1. cubic Ag3Mn in Pm-3m: GGA-PBEsol (remark: not the ground state) elastic stiffness c12 102.8 GPa, elastic stiffness c44 52.17 GPa, maximum atom-resolved spin moment 4.034 μ_B, polycrystalline Poisson's ratio ν (Hill average) 0.374, longitudinal sound velocity vl (polycrystalline) 3.988 km s⁻¹, polycrystalline shear wave velocity 1.790 km s⁻¹
2. tetragonal Au3Co in I4/mmm: DFT-LDA (remark: not the ground state) elastic stiffness c12 185.6 GPa, elastic stiffness c13 185.5 GPa, elastic stiffness c33 230.4 GPa, elastic stiffness c44 60.27 GPa, maximum atom-resolved spin moment 1.633 μ_B, magneto-crystalline anisotropy energy per atom (positive values indicate an easy axis) 0.069 meV per atom
3. tetragonal CoFeMnPt in I-4m2: GGA-PBEsol (remark: not the ground state) elastic stiffness c12 194.1 GPa, elastic stiffness c13 176.7 GPa, elastic stiffness c33 418.9 GPa, elastic stiffness c44 165.3 GPa, maximum atom-resolved spin moment 2.139 μ_B, polycrystalline Poisson's ratio ν (Hill average) 0.266
4. L10 FePt in P4/mmm: GGA-PBEsol elastic stiffness c12 87.32 GPa, elastic stiffness c13 176.0 GPa, elastic stiffness c33 344.4 GPa, elastic stiffness c44 129.9 GPa, maximum atom-resolved spin moment 2.851 μ_B, polycrystalline Poisson's ratio ν (Hill average) 0.297 [experiment: ordered moment 2.8 μB (for Fe, by neutron diffraction, on a bulk sample)]
5. cubic CoSbU in F-43m: GGA-PBEsol elastic stiffness c12 64.95 GPa, elastic stiffness c44 32.78 GPa, maximum atom-resolved spin moment 1.759 μ_B, polycrystalline shear wave velocity 2.143 km s⁻¹, elastic Debye temperature θD 262.6 K
6. tetragonal Co2FeGa in P4/mmm: DFT-LDA elastic stiffness c12 112.4 GPa, elastic stiffness c13 207.6 GPa, elastic stiffness c33 252.9 GPa, elastic stiffness c44 152.1 GPa, maximum atom-resolved spin moment 2.647 μ_B, local orbital moment on the most magnetic species 0.058 μ_B
7. trigonal CrSSe in P3m1, in the unit cell of VSeS: rev-vdW-DF2 elastic stiffness c12 43.21 GPa, elastic stiffness c13 25.32 GPa, elastic stiffness c33 32.45 GPa, elastic stiffness c44 12.37 GPa, maximum atom-resolved spin moment 2.269 μ_B, polycrystalline Poisson's ratio ν (Hill average) 0.287
8. infinite-layer LaNiO2: GGA-PBEsol elastic stiffness c12 137.3 GPa, elastic stiffness c13 86.89 GPa, elastic stiffness c33 254.4 GPa, elastic stiffness c44 54.21 GPa, polycrystalline Poisson's ratio ν (Hill average) 0.304, longitudinal sound velocity vl (polycrystalline) 5.995 km s⁻¹
9. trigonal MnSb2Ti in P-3m1, in the unit cell of MnHfSb2: GGA-PBEsol elastic stiffness c12 37.12 GPa, elastic stiffness c13 46.26 GPa, elastic stiffness c33 93.25 GPa, elastic stiffness c44 74.06 GPa, maximum atom-resolved spin moment 3.430 μ_B, polycrystalline Poisson's ratio ν (Hill average) 0.224
10. fcc nickel: GGA-PBEsol elastic stiffness c12 183.1 GPa, elastic stiffness c44 148.9 GPa, maximum atom-resolved spin moment 0.653 μ_B, polycrystalline Poisson's ratio ν (Hill average) 0.296, longitudinal sound velocity vl (polycrystalline) 6.282 km s⁻¹, polycrystalline shear wave velocity 3.384 km s⁻¹ [experiment: C12 154.9 GPa (single crystal, 300 K), C44 125 GPa (single crystal, 300 K), ordered moment 0.6 μB (for Ni, reduced to saturation at 0 K), Poisson's ratio 0.312 (polycrystal, 293 K, soft), longitudinal speed of sound 5850 m/s, or 5.85 km/s, transverse speed of sound 2.96 km/s (polycrystal, 293 K)]
11. tetragonal CoMgSc2 in P4/mmm: r²SCAN elastic stiffness c12 26.66 GPa, elastic stiffness c13 40.86 GPa, elastic stiffness c33 89.93 GPa, elastic stiffness c44 57.87 GPa, maximum atom-resolved spin moment 1.440 μ_B, polycrystalline Poisson's ratio ν (Hill average) 0.221
12. tetragonal CdNi3 in I4/mmm: GGA-PBEsol elastic stiffness c12 160.1 GPa, elastic stiffness c13 153.9 GPa, elastic stiffness c33 218.9 GPa, elastic stiffness c44 79.61 GPa, maximum atom-resolved spin moment 0.368 μ_B, polycrystalline Poisson's ratio ν (Hill average) 0.365
13. cubic CoCu3 in Pm-3m: GGA-PBEsol elastic stiffness c12 160.7 GPa, elastic stiffness c44 101.6 GPa, maximum atom-resolved spin moment 1.350 μ_B, polycrystalline Poisson's ratio ν (Hill average) 0.348, longitudinal sound velocity vl (polycrystalline) 5.276 km s⁻¹, polycrystalline shear wave velocity 2.544 km s⁻¹
14. CsCl-type plutonium monosulfide: r²SCAN elastic stiffness c12 59.73 GPa, elastic stiffness c44 45.52 GPa, maximum atom-resolved spin moment 5.676 μ_B, polycrystalline Poisson's ratio ν (Hill average) 0.284, longitudinal sound velocity vl (polycrystalline) 3.692 km s⁻¹, polycrystalline shear wave velocity 2.029 km s⁻¹
15. MnCu3 in Pm-3m: r²SCAN (remark: not the ground state) elastic stiffness c12 118.0 GPa, elastic stiffness c44 79.73 GPa, maximum atom-resolved spin moment 4.006 μ_B, polycrystalline Poisson's ratio ν (Hill average) 0.344, longitudinal sound velocity vl (polycrystalline) 4.846 km s⁻¹, polycrystalline shear wave velocity 2.366 km s⁻¹
16. FeCo3 in I4/mmm: GGA-PBEsol elastic stiffness c12 190.0 GPa, elastic stiffness c13 195.3 GPa, elastic stiffness c33 306.1 GPa, elastic stiffness c44 147.9 GPa, maximum atom-resolved spin moment 2.513 μ_B, polycrystalline Poisson's ratio ν (Hill average) 0.310
17. tetragonal Co2NiSn in P4/mmm: GGA-PBEsol elastic stiffness c12 163.3 GPa, elastic stiffness c13 156.1 GPa, elastic stiffness c33 258.6 GPa, elastic stiffness c44 119.9 GPa, maximum atom-resolved spin moment 1.021 μ_B, polycrystalline Poisson's ratio ν (Hill average) 0.312
18. cubic AlFeNiTi in F-43m: GGA-PBEsol elastic stiffness c12 167.2 GPa, elastic stiffness c44 115.5 GPa, polycrystalline Poisson's ratio ν (Hill average) 0.336, longitudinal sound velocity vl (polycrystalline) 6.574 km s⁻¹, polycrystalline shear wave velocity 3.267 km s⁻¹, elastic Debye temperature θD 475.6 K
19. cubic FeIrTaTi in F-43m: r²SCAN elastic stiffness c12 176.3 GPa, elastic stiffness c44 84.27 GPa, maximum atom-resolved spin moment 2.079 μ_B, polycrystalline Poisson's ratio ν (Hill average) 0.343, longitudinal sound velocity vl (polycrystalline) 4.954 km s⁻¹, polycrystalline shear wave velocity 2.420 km s⁻¹
20. ReFeCoGe in F-43m: r²SCAN elastic stiffness c12 234.2 GPa, elastic stiffness c44 113.3 GPa, maximum atom-resolved spin moment 1.808 μ_B, polycrystalline Poisson's ratio ν (Hill average) 0.392
21. cubic HfIr2Mn in Fm-3m: GGA-PBEsol elastic stiffness c12 202.2 GPa, elastic stiffness c44 125.8 GPa, maximum atom-resolved spin moment 3.872 μ_B, polycrystalline Poisson's ratio ν (Hill average) 0.350, longitudinal sound velocity vl (polycrystalline) 4.427 km s⁻¹, polycrystalline shear wave velocity 2.127 km s⁻¹
22. VCo2Ge in Fm-3m: r²SCAN elastic stiffness c12 188.7 GPa, elastic stiffness c44 138.3 GPa, maximum atom-resolved spin moment 1.195 μ_B, polycrystalline Poisson's ratio ν (Hill average) 0.320
23. VCo2Pb in Fm-3m: GGA-PBEsol elastic stiffness c12 162.1 GPa, elastic stiffness c44 77.61 GPa, maximum atom-resolved spin moment 1.026 μ_B, polycrystalline Poisson's ratio ν (Hill average) 0.370, longitudinal sound velocity vl (polycrystalline) 4.683 km s⁻¹, polycrystalline shear wave velocity 2.128 km s⁻¹
24. cubic AlFeReRu in F-43m: GGA-PBEsol elastic stiffness c12 255.6 GPa, elastic stiffness c44 115.9 GPa, maximum atom-resolved spin moment 1.465 μ_B, polycrystalline Poisson's ratio ν (Hill average) 0.415
25. tetragonal Ir2MnZn in P4/mmm: GGA-PBEsol (remark: not the ground state) elastic stiffness c12 104.0 GPa, elastic stiffness c13 195.6 GPa, elastic stiffness c33 352.1 GPa, elastic stiffness c44 136.2 GPa, maximum atom-resolved spin moment 0.799 μ_B, polycrystalline Poisson's ratio ν (Hill average) 0.284
26. AuCu3-type In3U: r²SCAN (remark: not the ground state) elastic stiffness c12 44.77 GPa, elastic stiffness c44 45.29 GPa, maximum atom-resolved spin moment 2.578 μ_B, polycrystalline Poisson's ratio ν (Hill average) 0.250, longitudinal sound velocity vl (polycrystalline) 3.578 km s⁻¹, polycrystalline shear wave velocity 2.066 km s⁻¹ [experiment: ordered moment 1 μB (for U)]
27. VRuCoGa in P4mm: r²SCAN elastic stiffness c12 150.9 GPa, elastic stiffness c13 160.1 GPa, elastic stiffness c33 283.7 GPa, elastic stiffness c44 109.5 GPa, maximum atom-resolved spin moment 1.145 μ_B, polycrystalline Poisson's ratio ν (Hill average) 0.293
28. tetragonal FeGe2Mn in P4/mmm, in the unit cell of MnFeSi2: GGA-PBEsol elastic stiffness c12 287.5 GPa, elastic stiffness c13 276.8 GPa, elastic stiffness c33 532.9 GPa, elastic stiffness c44 114.3 GPa, maximum atom-resolved spin moment 0.392 μ_B, polycrystalline Poisson's ratio ν (Hill average) 0.350
29. D022 Pt3V: r²SCAN elastic stiffness c12 208.8 GPa, elastic stiffness c13 192.4 GPa, elastic stiffness c33 376.8 GPa, elastic stiffness c44 144.8 GPa, maximum atom-resolved spin moment 1.331 μ_B, polycrystalline Poisson's ratio ν (Hill average) 0.294 [experiment: Pt3V (phase not stated): ordered moment 1 μB (for V, 1.7 K, atomically ordered)]
30. tetragonal CoPd2 in I4/mmm: r²SCAN elastic stiffness c12 82.90 GPa, elastic stiffness c13 133.2 GPa, elastic stiffness c33 229.5 GPa, elastic stiffness c44 92.31 GPa, maximum atom-resolved spin moment 2.219 μ_B, polycrystalline Poisson's ratio ν (Hill average) 0.323
31. tetragonal Mn3NPt in P-4m2: GGA-PBEsol elastic stiffness c12 80.92 GPa, elastic stiffness c13 105.4 GPa, elastic stiffness c33 335.3 GPa, elastic stiffness c44 95.27 GPa, polycrystalline Poisson's ratio ν (Hill average) 0.256, longitudinal sound velocity vl (polycrystalline) 5.380 km s⁻¹
32. cubic AsFeMn2 in F-43m: GGA-PBEsol elastic stiffness c12 201.0 GPa, elastic stiffness c44 127.4 GPa, maximum atom-resolved spin moment 2.626 μ_B, magneto-crystalline anisotropy energy per atom (positive values indicate an easy axis) 0.000 meV per atom, magnetocrystalline anisotropy energy density (positive for an easy axis) 0.000 MJ/m³, local orbital moment on the most magnetic species 0.014 μ_B